At the r2SCANh level, Hg2MoWO8 (C2) shows a calculated band gap E<sub>g</sub> of 3.36 eV.
At the HSE06 hybrid DFT level, Ru<sub>3</sub>Sn<sub>2</sub>Si (Cmmm) shows a calculated band gap E<sub>g</sub> of 0.00 eV.
According to DD-r2SCANH, B1 SrO has a calculated band gap E<sub>g</sub> of 6.09 eV. In the lab, it shows a band gap of 5.8 eV.
According to rev-vdW-DF2, Cu<sub>2</sub>S (C2/m) has a calculated band gap E<sub>g</sub> of 0.00 eV. As measured, Cu2S (chalcocite, orthorhombic) has a band gap of 1.2 eV (direct).
According to LDA (VWN), BeCdSSe (Pmm2) has a calculated band gap E<sub>g</sub> of 1.33 eV.
According to DFT (PBEsol), V<sub>2</sub>Ir<sub>3</sub>Si (P4/mmm) has a calculated band gap E<sub>g</sub> of 0.00 eV.
At the AM05 level, tetragonal AgInS<sub>2</sub> shows a calculated band gap E<sub>g</sub> of 0.44 eV. Measurements on it find a band gap of 1.9 eV (chalcopyrite, 298 K, low-temperature form).
According to HLE17, SrZnO<sub>2</sub> (R-3m) has a calculated band gap E<sub>g</sub> of 3.16 eV. Measurements on SrZnO2 (Pnma) find a band gap of 3.95 eV (nanostructure, optical absorption edge).
At the DFT (PBEsol) level, HfGe<sub>2</sub> (Cmcm) (+2% strain along the [001] axis, no transverse cell relaxation) shows a calculated band gap E<sub>g</sub> of 0.00 eV. When unstrained HfGe2 (Cmcm) is measured, the band gap is 0 eV (a metal, no gap).
At the DD-r2SCANH level, MgGaAlS<sub>3</sub>Te (P1) shows a calculated band gap E<sub>g</sub> of 3.83 eV.
At the DFT-LDA level, C15 Laves phase BaPt<sub>2</sub> shows a calculated band gap E<sub>g</sub> of 0.00 eV.
At the DFT (PBEsol) level, CuGaSnSe<sub>4</sub> (I-4) shows a calculated band gap E<sub>g</sub> of 0.31 eV. In the lab, CuGaSnSe4 (tetragonal) shows a band gap of 1.42 eV.
At the r2SCAN0 level, Mg2ZnN2 (I4/mmm) (-3.6% biaxial strain in the (100) plane) shows a calculated band gap E<sub>g</sub> of 1.84 eV.
At the r2SCAN meta-GGA level, Ba3SrSi8 (R32) (remark: doubtful: the gap is so narrow that the bands may be crossed or inverted) shows a calculated band gap E<sub>g</sub> of 0.10 eV.
According to HSE06 hybrid DFT, wurtzite CdS (P63mc) (+3% biaxial strain in the (0001) plane) has a calculated band gap E<sub>g</sub> of 2.08 eV. As measured, unstrained CdS (P63mc) has a band gap of 2.42 eV.
According to HISS, PdAu<sub>2</sub>Zn<sub>2</sub> (R-3m) has a calculated band gap E<sub>g</sub> of 0.00 eV.